Computed values

In<sub>4</sub>NSb<sub>3</sub> in Cm by r2SCAN meta-GGA → D<sub>calc</sub> 5.955 g/cm^3, average nearest-neighbor distance 2.499 Å, lattice constant a 14.43 Å, b 4.330 Å, cell parameter along the c axis 7.615 Å, ∠(a, c) of the conventional cell 100.6 degrees
Ga<sub>3</sub>P<sub>2</sub>As in P6<sub>3</sub>mc by RS-DDH → calculated bandgap energy 1.69 eV
GaAl<sub>2</sub>PAs<sub>2</sub> in Imm2 by DFT (PBEsol) → E<sub>form</sub> -0.43 eV per atom
WMo<sub>2</sub>STe<sub>2</sub>Se<sub>3</sub> in Cm by BEEF-vdW (remark: doubtful) → average electron effective mass 0.74 m_e
NiCu<sub>2</sub>Sn<sub>4</sub> in C2/m, under uniaxial strain of +2% in the [001] direction, other dimensions fixed by r2SCAN+rVV10 → DOS near E<sub>F</sub> (about ±0.2 eV) 0.340 states/eV per atom, strain energy 3.731 meV atom⁻¹, axial stress under uniaxial loading (tensile positive) 2.972 GPa
BaAu<sub>2</sub>BAs in I4mm by DFT (PBEsol) → minimum optical phonon frequency ω<sub>min</sub> at the Γ point (imaginary modes negative) 29.59 cm-1
Ti<sub>3</sub>NiCu<sub>8</sub> in P-3m1 by PET-OMat-S (machine-learned potential) → E<sub>form</sub> 0.01 eV per atom
ordered CdSn<sub>0.5</sub>Si<sub>0.5</sub>As<sub>2</sub> in I-42m, +1.2% [100] uniaxial strain by r2SCAN meta-GGA → minimum optical phonon frequency ω<sub>min</sub> at the Γ point (imaginary modes negative) 49.28 cm-1
alpha′-Ag3In in Pm-3m, -0.5% uniaxial strain along [111] by DFT (PBEsol) (remark: doubtful: the k-mesh, or the interpolation on it, may be too coarse) → volume per atom 17.7 Å³/atom [experiment: unstrained Ag3In (Pm-3m): volume = 17.79 Å³/atom (diffraction)]
CsKS in R-3m by DFT (PBEsol) → Voigt–Reuss–Hill shear modulus 7.72 GPa, E<sub>VRH</sub> 20.10 GPa, stiffness matrix element C11 25.92 GPa, stiffness matrix element C12 11.60 GPa, stiffness matrix element C13 13.05 GPa
CsLaO2 in R-3m by PET-MAD-S 1.6 (machine-learned potential) → Voigt–Reuss–Hill shear modulus 42.68 GPa, E<sub>VRH</sub> 107.2 GPa, stiffness matrix element C11 151.0 GPa, stiffness matrix element C12 52.70 GPa, stiffness matrix element C13 30.84 GPa, stiffness matrix element C33 132.2 GPa
SrNiSO6 in P312 by HISS+SOC (remark: without LO-TO splitting) → highest phonon wavenumber at q = 0 (without LO–TO splitting) 848 cm-1
HfNbSi in Ima2 by BEEF-vdW → DOS near E<sub>F</sub> (about ±0.2 eV) 0.596 states/eV per atom
Cu<sub>2</sub>Si in Immm by DFT-LDA → volume per atom 11.6 Å³/atom
SrPdZn3 in I4mm by HSE06 hybrid DFT → calculated bandgap energy 0.00 eV
NaBrF<sub>2</sub> in P6<sub>3</sub>/mmc by r2SCAN meta-GGA → E<sub>form</sub> -1.83 eV per atom
GeSi7 in P3m1, -1% biaxial strain in the (10-10) plane by DFT-LDA → volume per atom 19.7 Å³/atom
HfZnAl<sub>2</sub> in Cmmm by r2SCAN meta-GGA → DOS near E<sub>F</sub> (about ±0.4 eV) 0.249 states/eV per atom
AuBiOTe in Cmme by MS2 → calculated bandgap energy 0.00 eV
Li<sub>4</sub>AgCl<sub>5</sub> in R3m by PET-OMat-S (machine-learned potential) → stiffness matrix element C44 7.57 GPa, VRH Poisson's ratio 0.357, longitudinal sound velocity v<sub>l</sub> (polycrystalline) 3.869 km s⁻¹, transverse acoustic velocity v<sub>T</sub> in polycrystalline form 1.822 km s⁻¹, θ<sub>D</sub> from elastic constants 217.3 K
CdGe2O5 in C2/c by DFT (PBEsol) (remark: doubtful) → hole effective mass m<sub>h</sub>* harmonically averaged over directions 3.181 m_e
VHgBr₄ in C2/m, #12 by r2SCAN+rVV10 (remark: not the ground state) → net magnetic moment μ 0.50 μB per atom
Li2RaGeSe4 in I-42m by PET-MAD-S 1.6 (machine-learned potential) → E<sub>form</sub> -1.27 eV per atom
Zn2Sc6O in Fm-3m by WC → DOS near E<sub>F</sub> (about ±0.2 eV) 0.831 states/eV per atom